NdO (Fm-3m): theory against experiment

Band gap: calculated: HSE 0.00 eV; GGA-PBE 0.00 eV; rSCAN 0.00 eV; GGA-PBEsol 0.00 eV | measured: 0 eV (NaCl type, metallic, no gap)
Lattice constant a: calculated: GGA-PBE 5.035 Å | measured: 4.994 Å (rock salt, phase prepared at high pressure)
Formation energy: calculated: r²SCAN -2.966 eV/atom; r2SCAN+rVV10 -3.027 eV/atom; GGA-PBE -2.931 eV/atom; SevenNet-l3i5 (machine-learned potential) -2.732 eV/atom | measured: -574.3 kJ/mol, or -2.976 eV/atom (formation enthalpy, rocksalt, powder, high temperature oxide melt solution calorimetry)